* AlAs2GaIn2Sb2 [Pmm2]: PBE volume per atom 30 Å^3/atom
* Al3Co [Pm-3m]: optB88-vdW volume per atom 14 Å^3/atom
* CdFPPb [P4/nmm], neutral Pb_P, 32-atom cell: HSEsol (remark: doubtful) net magnetic moment of the simulation cell (spin only) 1 μB
* BaCa [Pm-3m]: WC volume per atom 47 Å^3/atom
* WC-type molybdenum mononitride, (11-20) slab, 5.7 Å film: LDA (remark: doubtful: it includes the strain energy of another functional's geometry) γ_surf 2.4 J/m²
* GaAl7 [Cmmm], Si substituting for Ga, 1 in 4: SevenNet-l3i5 (machine-learned potential) substitution energy E_sub 0.3 eV
* CsGaS2-mC16 [C2/c], (001) surface, 8.3 Å film: r²SCAN CBM depth below vacuum 2.4 eV
* MgO2Pb [P4/nmm]: LAK calculated minimum vertical band gap 2.326 eV
* 3C-gallium monophosphide, (110) slab, 11.7 Å film: PBE CBM depth below vacuum 4.1 eV; vs observed: electron affinity 3.74 eV ((110) face, photoemission ionisation energy less the band gap)
* Li2NbO6Ta [R3]: PBE volume per atom 11 Å^3/atom
* YIn3N4 [Pm-3m], Se substituting for N (next to 4 In and 2 Y), 1 in 16: r²SCAN lattice parameter a 4.821 Å, average distance from the impurity site to the 6 nearest atoms 2.620 Å, relative variation of the volume per atom 5.696 %
* Laves phase Bi2Cs [Fd-3m]: r²SCAN lattice parameter a 9.758 Å; vs observed: a = 9.76 Å (C15 Cu2Mg type)
* MnFe2Ni3 [P2/m]: PBE DOS within ~0.2 eV of EF 0.894 states/eV per atom, spin polarization P close to the Fermi level 8.90 %, maximum site-projected spin moment 2.511 μB
* W2Mo2Se5Te3 [P3m1], neutral Se vacancy (site 4 of 5), 36-atom cell, from the pure elements: rev-vdW-DF2 formation enthalpy 3.4 eV
* B2FeTi [Pmn21], (100) slab, 4.5 Å film: PBE (remark: not the ground state) magnetization M 0.3 μB/atom
* Ga4PSb3 [Amm2], neutral H_i, 32-atom cell, from the pure elements: optB88-vdW (remark: doubtful: it includes the strain energy of another functional's geometry) formation enthalpy 1.3 eV